In the lab, TiS2 (C2/m) shows a volume of 39.12 Å³/atom (diffraction). PBEsol gives TiS2 in P4_2/mnm a volume of 18.9 Å³/atom.
When CoSn2 (I4/mcm) is measured, the volume is 18.42 Å³/atom (diffraction). MACE-MPA-0 (machine-learned potential) predicts that CoSn2 in I4/mcm has a volume of 18.6 Å³/atom.
r2SCAN+SOC gives Ca2Hf3ZrIr4 in C222 a volume of 22.0 Å³/atom.
In the lab, TeO3 (R-3c) shows a volume of 11.27 Å³/atom (diffraction). HSE12 predicts that β-TeO3 has a volume of 11.4 Å³/atom.
MS2 predicts that InAlPAs in R3m (under biaxial strain of +1% in the (0001) plane) has a volume of 24.6 Å³/atom.
PBEsol predicts that BeZn3S2Se2 in Amm2 has a volume of 19.4 Å³/atom.
PBEsol predicts that ordered Rb0.5K0.5Br in Fm-3m has a volume of 32.2 Å³/atom.
Measurements on unstrained HfPtSi (Pnma) find a volume of 15.91 Å³/atom (diffraction). PBEsol predicts that HfPtSi in F-43m (under uniaxial strain of +1% in the [001] direction) has a volume of 18.5 Å³/atom.